With r²SCAN, we obtain for FeO4Ra2 [I4/mmm] a volume of 16 Å³ per atom.

With r²SCAN, we obtain for Os6PdRe3 [Amm2] a volume of 14 Å³ per atom.

Calculations on BiIrSe3 [Pnma] with r2SCAN+D4 yield a volume of 23 Å³ per atom.

With r2SCAN+rVV10, we obtain for Ag3CuF6 [R-3] a volume of 13 Å³ per atom.

Calculations on bulk Janus 2H-MoSSe with r2SCAN+D4 yield a volume of 19 Å³ per atom.

Calculations on Ba3In2W2O12 [P-4m2] with r²SCAN yield a volume of 14 Å³ per atom.

With PBE, we obtain for LiS2Tm [R-3m] a volume of 20 Å³ per atom.

With r2SCAN+rVV10, we obtain for Cs2CuHg2O4 [P21/m] a volume of 22 Å³ per atom.

Calculations on BiF6Rb3 [R3] with r²SCAN yield a volume of 22 Å³ per atom.

Calculations on Co2Li3O11P3 [P1] with r²SCAN yield a volume of 12 Å³ per atom.

Calculations on antifluorite Rb2Te [Fm-3m] with PBE yield a volume of 53 Å³ per atom.

With r²SCAN, we obtain for Ga5Ni [I4/mcm] a volume of 16 Å³ per atom.

Calculations on Al2Ir9Li5Ta4 [R3m] with PBE yield a volume of 14 Å³ per atom.

Calculations on CrO6OsSr2 [I4/m] with r²SCAN yield a volume of 12 Å³ per atom.

Calculations on BCr2LiO8 [P-4] with r²SCAN yield a volume of 15 Å³ per atom.

Calculations on Bi [I4/mcm] with r2SCAN+rVV10 yield a volume of 32 Å³ per atom. In experiments on Bi (R-3m), the volume is 34.99 Å³/atom (4 K, diffraction).